Ag2H2OFI in P2_1, Br at the F position, 1 out of 4
functional: HSE06 hybrid DFT
theoretical max. energy gap near E_F: 2.612 eV
theoretical E_gap (HOMO-LUMO): 2.612 eV

NH4At in P-43m, O at the N position, 1 out of 8
functional: DD-RSH-CAM
remark: doubtful: the moment doesn't fit the electron count, so bands are partly filled on this k-mesh
theoretical max. energy gap near E_F: 2.841 eV
theoretical E_gap (HOMO-LUMO): 0.000 eV
net spin magnetisation per cell: 0.750 Bohr magnetons
largest local spin magnetic moment μ_spin: 0.041 Bohr magnetons

SnSi6C7 in R3, neutral C interstitial, 28-atom cell
functional: HSE06 hybrid DFT
theoretical max. energy gap near E_F: 1.026 eV
theoretical E_gap (HOMO-LUMO): 0.795 eV
net spin magnetisation per cell: 2 Bohr magnetons
largest local spin magnetic moment μ_spin: 0.305 Bohr magnetons

cubic indium germanate, Ga at the Ge position, 1 out of 8
functional: HSE06 hybrid DFT
theoretical max. energy gap near E_F: 2.626 eV
theoretical E_gap (HOMO-LUMO): 0.000 eV
net spin magnetisation per cell: 1 Bohr magnetons
largest local spin magnetic moment μ_spin: 0.097 Bohr magnetons
measured: undoped In2Ge2O7 (C2/m): band gap 4.43 eV

CdZn2STe2 in P3m1, neutral Cd vacancy, 24-atom cell
functional: BLYP+D3(BJ)
theoretical max. energy gap near E_F: 1.389 eV
theoretical E_gap (HOMO-LUMO): 0.000 eV

Na3LiI4 in Cmmm, neutral Na vacancy (site 1 of 2), 32-atom cell
functional: DFT-LDA
theoretical max. energy gap near E_F: 3.542 eV
theoretical E_gap (HOMO-LUMO): 0.000 eV

CdZn7O8 in Pmm2, neutral missing Zn atom (site 4 of 4), supercell of 32 atoms
functional: r2SCAN+D3(BJ)-ATM
remark: doubtful: the moment doesn't fit the electron count, so bands are partly filled on this k-mesh
theoretical max. energy gap near E_F: 0.737 eV
theoretical E_gap (HOMO-LUMO): 0.000 eV

Bi2S3O12 in C2/c, H at the O position (site 1 of 6), 1 out of 24
functional: HISS
remark: doubtful: the cell isn't fully relaxed
theoretical max. energy gap near E_F: 2.935 eV
theoretical E_gap (HOMO-LUMO): 2.622 eV
net spin magnetisation per cell: 1 Bohr magnetons
largest local spin magnetic moment μ_spin: 0.247 Bohr magnetons

CsH5P2O8 in P-1
functional: GW (G₀W₀@PBE)
theoretical max. energy gap near E_F: 8.495 eV
theoretical E_gap (HOMO-LUMO): 8.495 eV

RhSbSe4, sheet
functional: HSE06 hybrid DFT
theoretical max. energy gap near E_F: 1.231 eV
theoretical E_gap (HOMO-LUMO): 1.231 eV

Cd4SnGeO8 in C2/m, neutral missing O atom (next to 3 Cd and 1 Sn), supercell of 28 atoms
functional: TASK
theoretical max. energy gap near E_F: 1.236 eV
theoretical E_gap (HOMO-LUMO): 1.236 eV

Mg2CdZnS4 in I-42m, Cu at the Cd position, 1 out of 4
functional: r2SCAN+D3(BJ)-ATM
theoretical max. energy gap near E_F: 2.398 eV
theoretical E_gap (HOMO-LUMO): 0.253 eV

CaMg2PBi in P3m1, neutral Bi vacancy, 45-atom cell
functional: HSE06 hybrid DFT
theoretical max. energy gap near E_F: 1.293 eV
theoretical E_gap (HOMO-LUMO): 0.000 eV

wurtz-stannite MgCu2SiS4, Mo at the Mg position, 1 out of 4
functional: DD-RSH-CAM
theoretical max. energy gap near E_F: 1.929 eV
theoretical E_gap (HOMO-LUMO): 1.929 eV
net spin magnetisation per cell: 2 Bohr magnetons
largest local spin magnetic moment μ_spin: 1.391 Bohr magnetons
measured: undoped MgCu2SiS4 (Pmn21): band gap 3.2 eV (powder, UV/Vis/NIR diffuse reflectance)

Ag3VSe4 in P-43m, neutral missing Ag atom, supercell of 32 atoms
functional: HSE06 hybrid DFT
theoretical max. energy gap near E_F: 1.431 eV
theoretical E_gap (HOMO-LUMO): 0.000 eV

Sc2TiVO6 in R3
functional: revM06
remark: not the ground state
theoretical max. energy gap near E_F: 3.687 eV
theoretical E_gap (HOMO-LUMO): 3.687 eV
largest local spin magnetic moment μ_spin: 2.615 Bohr magnetons

KLi2LuSb2 in P-3m1
functional: HSE06 hybrid DFT
theoretical max. energy gap near E_F: 1.165 eV
theoretical E_gap (HOMO-LUMO): 1.165 eV

Ba2H3Br in P-3m1, Cl at the Br position, 1 out of 9
functional: B1WC
theoretical max. energy gap near E_F: 3.090 eV
theoretical E_gap (HOMO-LUMO): 3.090 eV

Ga4Al20SiAs11Sb12 in P3m1
functional: r2SCAN+D3(BJ)
theoretical max. energy gap near E_F: 0.620 eV
theoretical E_gap (HOMO-LUMO): 0.000 eV

ScGaAlN3 in Cmc2_1
functional: HSE06 hybrid DFT
theoretical max. energy gap near E_F: 4.205 eV
theoretical E_gap (HOMO-LUMO): 4.205 eV

MgHg2Te3 in P3m1, neutral missing Te atom (site 1 of 6), supercell of 48 atoms
functional: HSE06 hybrid DFT
theoretical max. energy gap near E_F: 0.860 eV
theoretical E_gap (HOMO-LUMO): 0.860 eV

Y2Sc3AlN6 in Pm, C at the N position (site 1 of 6), 1 out of 12
functional: HSE06 hybrid DFT
theoretical max. energy gap near E_F: 0.598 eV
theoretical E_gap (HOMO-LUMO): 0.000 eV

RbCu2VS4 in Ama2, P at the S position (next to 2 Cu and 1 V), 1 out of 16
functional: HSE06 hybrid DFT
theoretical max. energy gap near E_F: 1.064 eV
theoretical E_gap (HOMO-LUMO): 0.833 eV
net spin magnetisation per cell: 1 Bohr magnetons
measured: undoped RbCu2VS4 (Ama2): band gap 1.45 eV (optical measurement)

AgZn3InS5 in P1
functional: HSE06 hybrid DFT
theoretical max. energy gap near E_F: 2.400 eV
theoretical E_gap (HOMO-LUMO): 2.400 eV

MgVO3 in Cmcm, Nb at the vanadium position, 1 out of 8
functional: r2SCAN meta-GGA
theoretical max. energy gap near E_F: 2.015 eV
theoretical E_gap (HOMO-LUMO): 0.644 eV

Zn4SSe2Te in I-4, neutral Se vacancy (site 1 of 2), 32-atom cell
functional: HSE06 hybrid DFT
theoretical max. energy gap near E_F: 1.734 eV
theoretical E_gap (HOMO-LUMO): 1.734 eV

zinc(II) selenide (ZnSe), Ge at the Zn position, 1 out of 16
functional: HSE06 hybrid DFT
theoretical max. energy gap near E_F: 1.501 eV
theoretical E_gap (HOMO-LUMO): 1.501 eV
measured: undoped ZnSe (F-43m): band gap 2.8 eV (bulk)

Sc2Al3N5 in Imm2, neutral missing Al atom (site 1 of 2), supercell of 50 atoms
functional: HSE06 hybrid DFT
remark: doubtful
theoretical max. energy gap near E_F: 1.331 eV

Cd2SeTe in P3m1, Zn substituting for Cd (next to 1 Se and 3 Te), 1 in 16
functional: PBE0
theoretical max. energy gap near E_F: 1.738 eV
theoretical E_gap (HOMO-LUMO): 1.738 eV

Sr2SnO4 in Pbam, neutral Sr interstitial, 28-atom cell
functional: GW (G₀W₀@HSE06)
remark: doubtful
theoretical max. energy gap near E_F: 1.639 eV
measured: undoped Sr2SnO4 (Cmce): optical gap 4.6 eV (roughly, at an unstated temperature, by optical absorption)

andalusite (Al2SiO5), Sb at the Si position, 1 out of 4
functional: DFT (PBEsol)
theoretical max. energy gap near E_F: 2.545 eV
theoretical E_gap (HOMO-LUMO): 0.177 eV
measured: undoped Al2SiO5 (andalusite, Pnnm): band gap 9.2 eV (300 K, normal-incidence specular reflectance)

Sr2YAgSe4 in P2/m
functional: r2SCAN meta-GGA
theoretical max. energy gap near E_F: 1.102 eV
theoretical E_gap (HOMO-LUMO): 1.102 eV